Benchmark for cubic La2O3 (Ia-3)

Density
- calculated, r2SCAN meta-GGA: 5.88 g/cm³
- calculated, HSE06 hybrid DFT: 5.93 g/cm³
- calculated, r2SCAN+U: 5.87 g/cm³
- calculated, r2SCAN+rVV10: 5.93 g/cm³
- calculated, GGA-PBE: 5.828 g/cm³
- calculated, GGA-PBEsol: 6.03 g/cm³
- expt.: 5.898 g/cm³ (cubic)

Lattice constant a
- calculated, DFT-LDA: 11.2 Å
- calculated, RPBE: 11.5 Å
- calculated, HSE06+D3: 11.25 Å
- calculated, revTPSS: 11.37 Å
- calculated, MS2: 11.31 Å
- calculated, PBE0: 11.35 Å
- calculated, vdW-DF2: 11.61 Å
- calculated, GGA-PBEsol: 11.28 Å
- calculated, r2SCANh: 11.37 Å
- calculated, revPBE: 11.48 Å
- calculated, r2SCAN+D4: 11.35 Å
- calculated, r2SCAN meta-GGA: 11.38 Å
- calculated, HSE06 hybrid DFT: 11.35 Å
- calculated, GGA-PBE: 11.4 Å
- expt.: 11.38 Å (bixbyite type)
- expt.: 11.4 Å (C-type (cubic Mn2O3 type))
- expt.: 11.329 Å (cubic, powder, 298 K, minority phase in V-Fe-Ti-Cr-La alloy, 3 at% La, XRD Rietveld refinement)
- expt.: 11.3 Å (body-centred cubic)

Volume
- calculated, MACE-MPA-0 (a learned potential that was trained on PBE), at its own relaxed structure and not DFT's: 18.51 Å³/atom
- calculated, SevenNet-l3i5 (machine-learned potential): 18.53 Å³/atom
- calculated, HSE06 hybrid DFT: 18.26 Å³/atom
- calculated, DFT-LDA: 17.54 Å³/atom
- calculated, GGA-PBE: 18.57 Å³/atom
- calculated, PET-OMATPES (a learned potential that was trained on r2SCAN), at its own relaxed structure and not DFT's: 18.33 Å³/atom
- calculated, HSEsol: 17.87 Å³/atom
- calculated, B3LYP: 18.82 Å³/atom
- calculated, r2SCAN+U: 18.42 Å³/atom
- calculated, revPBE+D3: 18.25 Å³/atom
- calculated, GGA-PBEsol: 17.94 Å³/atom
- calculated, PBE+D3: 18.23 Å³/atom
- calculated, vdW-DF2: 19.56 Å³/atom
- calculated, r2SCAN meta-GGA: 18.42 Å³/atom
- expt.: 18.62 Å³/atom (diffraction)